ludwigite-type Ni5SnO4(BO3)2 (Pnma): calculated and measured properties

Volume. Calculations give 9.73 Å³/atom with r2SCAN+U. Experiment gives 9.66 Å³/atom (diffraction).